AlInGa2O6 in Cm, #8 / DFT-PBE / heat of formation: -1.94 eV per atom
lithium-intercalated graphite (LiC6) / SevenNet-l3i5 (machine-learned potential) / heat of formation: -0.11 eV per atom
Zr3Te2S in R32, #155 / DFT (LDA) / heat of formation: -1.20 eV per atom
InZrCN in P4/mmm, #123 / DFT-PBE / heat of formation: -0.12 eV per atom
GeBi2Te4 in R-3m, #166, isolated sheet, layer number N = 1 / r2SCAN+rVV10 (remark: doubtful: it includes the strain energy of another functional's geometry) / heat of formation: -0.16 eV per atom
AuCoAs2 in P-3m1, #164 / DFT-PBEsol (remark: doubtful: it includes the strain energy of another functional's geometry) / heat of formation: -0.08 eV per atom
Zr2GeSi3N8 in C2/m, #12 / DFT-PBE / heat of formation: -0.63 eV per atom
Ga2CO in P3m1, #156 / DFT-PBEsol / heat of formation: -0.50 eV per atom
Y6Cd2AlGaS14 in P3, #143 / DFT-PBEsol / heat of formation: -1.60 eV per atom
YScTa2O8 in P2, #3 / DFT (LDA) / heat of formation: -3.68 eV per atom
Tl3Ga3Se5Te in Cm, #8 / SevenNet-0+D3(BJ) (machine-learned potential) / heat of formation: -0.35 eV per atom
vacancy-ordered double perovskite Rb2SnCl6 in Fm-3m / DFT-PBEsol / heat of formation: -1.56 eV per atom [observed: formation enthalpy = -1529 kJ/mol (powder, 298 K, solution calorimetry)]
MoSiC2 in P3m1 / DFT-PBEsol / heat of formation: 0.28 eV per atom
PdTaNbSe6 in Cm / DFT-PBE (remark: doubtful: it includes the strain energy of another functional's geometry) / heat of formation: -0.67 eV per atom
YAuH2O4 in Pm, #6 / MACE-MPA-0 (machine-learned potential) / heat of formation: -1.53 eV per atom
tetragonal SiS2 in I-42d / DFT-PBE (remark: doubtful: it includes the strain energy of another functional's geometry) / heat of formation: -0.63 eV per atom [observed: SiS2 (Ibam): formation enthalpy = -250.6 kJ/mol (298 K)]